DFT results

formula & symmetry & case & theory & remark & result & measured \\
\hline
C3 Ge5 & #156 & - & PET-OMat-S (machine-learned potential) & - & softest optical mode frequency at q = 0 (negative if unstable) 56.07 cm⁻¹ & - \\
Ir1 Mo3 O8 & #148 & -2.4% biaxial strain in the (0001) plane & DFT (LDA) & - & computed electronic band gap 0.00 eV & - \\
ordered Ge$_{0.5}$Si$_{0.5}$O$_2$ & #31 & - & DFT-PBE & - & hole conductivity effective mass (directional harmonic mean) 1.328 m0 & - \\
cubic perovskite BiAlO$_3$ & - & - & PET-MAD-S 1.6 (machine-learned potential) & - & volume per atom 10.6 Å³/atom & - \\
anatase HfO$_2$ & #141 & -2% biaxial strain in the (001) plane & DFT-PBE & - & out-of-plane strain ε$_⊥$ for the (001) orientation 2.612 % & - \\
Be1 Co3 O4 & #121 & - & WC & not the ground state & E$_f$ -1.19 eV atom⁻¹ & - \\
Br1 Tl1 & #221 & on the lattice of TlCl & DFT-PBEsol & - & n$_e$ − n$_o$ 0.000 & - \\
KLiTe & P4/nmm & +1.5% biaxial strain in the (001) plane & r2SCAN+D3(BJ) & - & volume per atom 29.7 Å³/atom & unstrained KLiTe (P4/nmm): volume 30.12 Å³/atom (diffraction) \\
PbZnSiS4 & R3m & -1% biaxial strain in the (0001) plane & DFT-PBEsol & - & density of states within about 0.2 eV of the Fermi energy 0.237 states/eV per atom & - \\
Co3 Ni1 Si8 & #65 & - & DFT-PBE & - & density of states within about 0.4 eV of the Fermi energy 0.275 states/eV per atom & - \\
I2 P2 Sb2 Sn1 & #160 & - & LAK & doubtful: it includes the strain energy of another functional's geometry & E$_f$ 0.14 eV atom⁻¹ & - \\
Ti3SiSe8 & C2/m & -1.6% biaxial strain in the (100) plane & DFT-PBE & - & computed electronic band gap 0.00 eV & - \\
Ag2 Mn1 S4 Sn1 & #121 & - & revTPSS & doubtful & density of states within about 0.2 eV of the Fermi energy 0.036 states/eV per atom; spin polarisation in the vicinity of the Fermi level 19.69 % & - \\
PtPdSi2 & Pmn21 & +3% uniaxial strain along [010] & DFT (r2SCAN) & - & volume per atom 15.1 Å³/atom & - \\
Ge1 Ru1 Si1 & #216 & - & SevenNet-l3i5 (machine-learned potential) & - & softest optical mode frequency at q = 0 (negative if unstable) 169.1 cm⁻¹ & - \\
Mg1 O6 Zn5 & #146 & - & rigid-ion Morse (force field) & - & B$_0$ 145 GPa & - \\
Ba1 O6 Sr1 Ti2 & #123 & P4/mmm order with 33% unlike pairs & HSEsol & - & computed electronic band gap 3.04 eV & Ba1 O6 Sr1 Ti2 (alloy, Pm-3m): band gap 3.46 eV (film, optical absorption edge) \\
Heusler MnNi2Ge & Fm-3m & - & MACE-MPA-0 (machine-learned potential) & - & volume per atom 12.3 Å³/atom & - \\
Ta1 Ti1 & #65 & - & DFT-PBE & - & E$_f$ 0.07 eV atom⁻¹ & - \\
4H-SiC & - & - & WC & - & computed electronic band gap 2.15 eV & band gap 3.23 eV (4H, 300 K) \\
rhombohedral Al$_4$C$_3$ & #166 & +4.5% biaxial strain in the (0001) plane & hybrid DFT (HSE06) & - & computed min. direct gap 2.701 eV & - \\
SrCaHf2O6 & P4/mmm & - & DFT (r2SCAN) & doubtful & hole conductivity effective mass (directional harmonic mean) 1.306 m0 & - \\
S1 Se6 Te1 W4 & #8 & -2.25% biaxial strain in the (100) plane & optB88-vdW & - & hole conductivity effective mass (directional harmonic mean) 1.107 m0 & - \\
SrCeO3 & P3m1 & - & DFT-PBEsol & - & computed electronic band gap 1.98 eV & - \\
Cr1 La1 O3 & #62 & spins alternating (001) planes & r2SCAN+rVV10 & - & computed electronic band gap 2.08 eV & Cr1 La1 O3 (orthorhombic, Pnma): optical gap 3.4 eV (optical measurement) \\
Bi2 Zn3 & #224 & - & SevenNet-l3i5 (machine-learned potential) & - & volume per atom 28.9 Å³/atom & - \\
Ag1 Cu2 In1 & #6 & - & SevenNet-l3i5 (machine-learned potential) & - & B$_0$ 99 GPa & - \\
N3 Nb2 Ta4 & #8 & +2% biaxial strain in the (001) plane & DFT-PBE & - & density of states within about 0.2 eV of the Fermi energy 0.389 states/eV per atom & - \\
B1 N2 Sb1 & #156 & - & PET-OMAD-S (machine-learned potential) & without LO-TO splitting & highest phonon wavenumber at q = 0 (without LO–TO splitting) 828 cm⁻¹ & - \\
Cd1 Hg1 Se4 Zn2 & #156 & +2% biaxial strain in the (11-20) plane, other dimensions held & DFT-PBE & - & strain energy 6.654 meV atom⁻¹; half-trace of the in-plane stress tensor (compression negative) 2.046 GPa & - \\
Al2 Bi1 O6 Sc1 & #164 & - & DFT-PBEsol & - & hole conductivity effective mass (directional harmonic mean) 1.264 m0 & - \\
Ag2 Ba1 Se2 & #139 & -1% biaxial strain in the (001) plane & DFT-PBE & - & out-of-plane strain ε$_⊥$ for the (001) orientation 0.879 % & - \\